Computed values

Task: estimate the MACE-MPA-0 (machine-learned potential) result for HfTiV2O8 (hafnium titanium vanadium oxide) in P2, monoclinic.
Answer: volume 12.3 Å³/atom

Task: estimate the PET-OMat-S (machine-learned potential) result for Fe3CoPt4Ni4 in Pmm2 (+2% uniaxial strain along [100]).
Answer: energy relative to the unstrained cell 2.490 meV/atom and uniaxial stress, positive in tension 3.108 GPa

Task: estimate the GGA-PBE result for ordered Ga0.5Al0.5P in Cm, monoclinic (under biaxial strain of +1.6% in the (001) plane, other dimensions fixed).
Answer: energy relative to the unstrained cell 6.285 meV/atom and mean in-plane stress, positive in tension 2.869 GPa

Task: estimate the rev-vdW-DF2 result for BN in Fmm2 (+1.5% biaxial strain in the (010) plane) (remark: without LO-TO splitting).
Answer: highest zone-center phonon frequency 1266 cm-1
When unstrained BN (hexagonal, P63/mmc) is measured, the highest zone-centre phonon is 1370 cm⁻¹ (Lorentz oscillator parameters from literature infrared data).

Task: estimate the GGA-PBE result for ordered Ta0.5Nb0.5Ru in I4/mmm, tetragonal (at 2.5 GPa).
Answer: density of states within about 0.2 eV of the Fermi level 1.083 states/eV per atom and mean Fermi velocity 4.114 10⁵ m/s

Task: estimate the DFT-LDA result for clinopyroxene calcium magnesium disilicate (biaxially strained by -2% in the (001) plane).
Answer: calculated smallest direct gap 5.427 eV

Q: What does PBE+D3(BJ) give for zirconium silicon telluride in P4/nmm, tetragonal (biaxially strained by -0.5% in the (100) plane) (remark: without LO-TO splitting)?
A: The highest zone-center phonon frequency is 343 cm-1.

Q: What does GGA-PBEsol give for Bi2RuCoO6 in P4/mmm?
A: The formation energy is -0.90 eV/atom.

Q: What does GGA-PBEsol give for TaReS2Te2 in Imm2, orthorhombic (biaxially strained by +3% in the (010) plane)?
A: The density of states within about 0.4 eV of the Fermi level is 0.495 states/eV per atom, the energy relative to the unstrained cell is 12.55 meV/atom and the mean in-plane stress, positive in tension is 2.827 GPa.

Q: What does r2SCAN+rVV10 give for YScAl2N4 (yttrium scandium aluminum nitride) in Pmm2, orthorhombic?
A: The mean electron effective mass is 0.37 m_e.

Task: estimate the revPBE+D3(BJ) result for Ba2AgSb (barium silver antimonide) in Fm-3m, cubic (under +1.12% shear between [110] and [001]) (remark: doubtful: the k-points may have missed a band edge, or a crossing of bands).
Answer: calculated band gap 0.24 eV

Q: What does HSE06@PBE give for WMoTe4 in Cm (at 4 GPa)?
A: The calculated band gap is 0.80 eV.

Task: estimate the PBEsol+D3 result for scheelite-type KO4I (remark: without LO-TO splitting).
Answer: highest zone-center phonon frequency 765 cm-1

Q: What does GGA-PBE give for CdZnSn2O6 in R3 (-1% biaxial strain in the (0001) plane)?
A: The hole mass (harmonic mean over directions) is 2.367 m_e, the energy relative to the unstrained cell is 2.555 meV/atom and the mean in-plane stress, positive in tension is -3.069 GPa.

Q: What does GFN1-xTB (tight binding) give for 4H-carborundum in P63mc, hexagonal (biaxially strained by +3% in the (0001) plane)?
A: The volume is 11.9 Å³/atom.
When unstrained SiC (R3m) is measured, the volume is 10.35 Å³/atom (diffraction).

Task: estimate the GW (G₀W₀@PBE) result for cubic lanthanum aluminium oxide (biaxially strained by +2% in the (111) plane).
Answer: calculated band gap 4.65 eV
When unstrained LaAlO3 (perovskite) is measured, the band gap is 5.6 eV (d-state bandgap).